Calculated properties

monoclinic AgICl4 (C2/c, No. 15) by PBE → crystal density 3.03 g cm⁻³, formation energy ΔE_cp relative to the most competing phases -13 meV per atom, atomisation energy per atom 1.93 eV per atom
CsPd4Sb2 (Cmmm) by r2SCAN+rVV10 → formation energy -0.40 eV per atom
Cs2SiF6 (Fm-3m) by HSE06 → calculated E_gap 9.32 eV
monoclinic NbBi2O5Cl (Cm, No. 8) by HSE06+D3 → net spin moment 0.00 μB per atom
CrNiRh (Cmcm) by r2SCAN → cell volume per atom 12.8 A^3/atom
GdMg2N2 (P-3m1) by r2SCAN → net spin moment 1.55 μB per atom
Cs2MnI4 (P21/m) by r2SCAN+U+rVV10 → net spin moment 0.00 μB per atom
CuTaS2 (P63mc) by r2SCAN → cell volume per atom 16.2 A^3/atom
MnPdGe (P4/nmm) by r2SCAN → crystal density 8.25 g cm⁻³, formation energy ΔE_cp relative to the most competing phases 86 meV per atom, atomisation energy per atom 4.05 eV per atom, DOS at E_F 0.62 per eV per atom
LiF5 (R3m) by PBE → net spin moment 0.00 μB per atom
Sc12Ni3Zn4 (R3) by PBE → formation energy -0.27 eV per atom
tetragonal HgRb2GeO4 (I-4, No. 82) by HSE06 with spin-orbit coupling → ΔE_g (smallest vertical gap minus band gap, HSE06 with SOC) 0.00 eV, HSE06 band gap reduction due to spin-orbit coupling 0.03 eV
hexagonal AcBr3 (P63/mmc, No. 194) by HSE06 → calculated minimum direct band gap 3.86 eV
rhombohedral ZrGdN2 (R-3m, No. 166) by r2SCAN → maximum local moment m_max 6.90 Bohr magnetons, μ_0M 1.51 T, Fermi-level spin polarization magnitude 9 %, FM stabilisation energy against the most favourable competing order 1.1 meV per magnetic atom
tetragonal CrVH4 (P4/mmm, No. 123) by r2SCAN → calculated E_gap 0.00 eV
monoclinic TiCrF5 (C2/c, No. 15) by r2SCAN → formation energy -3.23 eV per atom
tetragonal BaLiTe2 (P4/nmm, No. 129) by PBE → formation energy -1.27 eV per atom
Mn5Si3-type Y5Si3 by the RPA on formation and cohesion (on PBEsol's orbitals) → formation energy in the random phase approximation -0.78 eV per atom, RPA cohesive energy 4.92 eV per atom
cubic MnRb2Cl6 (Fm-3m, No. 225) by r2SCAN → crystal density 3.00 g cm⁻³, formation energy ΔE_cp relative to the most competing phases -80 meV per atom, atomisation energy per atom 3.14 eV per atom
monoclinic CrNa2Cl4 (P21/c, No. 14) by r2SCAN+U → spin polarisation of the current along its most favourable direction 0.0 %, largest altermagnetic band splitting 0.00 eV, avg. altermagnetic splitting ΔE_avg 0.000 eV, altermagnetic (AM) stabilisation energy ΔE = min(E_non-AM) − min(E_AM) -1.8 meV per magnetic atom
Rb3ZnP2H (Cm), start: HSE06 by GW (G₀W₀@HSE06) → calculated E_gap 2.80 eV
Co3Ge (Fm-3m) by r2SCAN → maximum local moment m_max 1.85 Bohr magnetons, μ_0M 1.15 T, Fermi-level spin polarization magnitude 54 %, FM stabilisation energy against the most favourable competing order 115.9 meV per magnetic atom
CaCl2-type PtO2 by HSE06 → calculated E_gap 1.81 eV [experiment: PtO2 (P-3m1): band gap = 1.8 eV (nanostructure, quoted from Jin et al.)]
trigonal Au3TlS2 (P-3m1, No. 164) by HSEsol → calculated minimum direct band gap 1.88 eV, crystal density 9.43 g cm⁻³, formation energy ΔE_cp relative to the most competing phases 66 meV per atom